Calculated properties

cubic KCrF$_{3}$ (Pm-3m, no. 221)
functional: PET-OMat-S (machine-learned potential)
atomic volume: 15.2 Å³ per atom
observed: KCrF3 (I4/mcm): volume 14.69 Å³/atom (diffraction)

Ni2GaSb (Pmn21), +3.6% biaxial strain in the (001) plane
functional: PET-MAD-S 1.6 (machine-learned potential)
E$_{strained}$ − E$_{unstrained}$: 9.545 meV atom⁻¹
mean in-plane stress σ$_{∥}$ (positive = tensile): 2.226 GPa